Computed values

Tm₂Sn₂O₇ in #227
functional: r²SCAN
formation energy: -2.9 eV/atom

ThRuAl in #189
functional: r²SCAN
formation energy: -0.7 eV/atom

Rb₂Pt₃Tl₅ in #166
functional: r²SCAN
formation energy: -0.2 eV/atom

CaLuO(BO₃) in #62
functional: r2SCAN+rVV10
formation energy: -3.4 eV/atom

Al₃BC₃ in #194
functional: r²SCAN
formation energy: -0.2 eV/atom

CaIrO3-type NaNiF₃
functional: r²SCAN
formation energy: -2.6 eV/atom

EuOs₂Si₂ in #139
functional: r²SCAN
formation energy: -0.6 eV/atom

cubic Na₂WO₄
functional: r²SCAN
formation energy: -2.3 eV/atom
expt.: formation enthalpy = -1544.7 kJ/mol (single crystal, 298.15 K, solution calorimetry)

ZrCu₂ in #139
functional: r²SCAN
formation energy: -0.1 eV/atom

Zr2WB6 in P6/mmm
functional: r²SCAN
formation energy: -0.7 eV/atom

GdCu₂ in #74
functional: r²SCAN
formation energy: -0.2 eV/atom

Ta2Sn2C in P-3m1
functional: GGA-PBEsol
formation energy: -0.3 eV/atom

Li2SrNb2O7 in Cmc21
functional: r²SCAN
formation energy: -2.9 eV/atom

spinel Sn₂GeN₄
functional: r2SCAN+rVV10
formation energy: 0.0 eV/atom

CdAl₂Se₄ in #121
functional: HSE06+D3
formation energy: -0.9 eV/atom

Ba₂CaScSi₂ in #115
functional: GGA-PBE
formation energy: -0.4 eV/atom

V₁₂B₁₆H in #35
functional: r²SCAN
formation energy: -0.8 eV/atom

zircon-type DyAsO₄
functional: r²SCAN
formation energy: -2.6 eV/atom

ZrCuAl5 in P4/mmm
functional: r²SCAN
formation energy: -0.3 eV/atom

La2HfSe5 in Pbam
functional: r²SCAN
formation energy: -2.0 eV/atom

Cs2Sn2O3 in I-4m2
functional: r2SCAN+rVV10
formation energy: -1.5 eV/atom

TlCdF3 in Pm-3m
functional: r²SCAN
formation energy: -2.3 eV/atom

M'-YTaO₄
functional: r²SCAN
formation energy: -3.6 eV/atom
expt.: formation enthalpy = -2067 kJ/mol (M' monoclinic, powder, 298 K, oxide melt solution calorimetry with literature oxide enthalpies)

NdNiC₂ in #38
functional: r²SCAN
formation energy: -0.4 eV/atom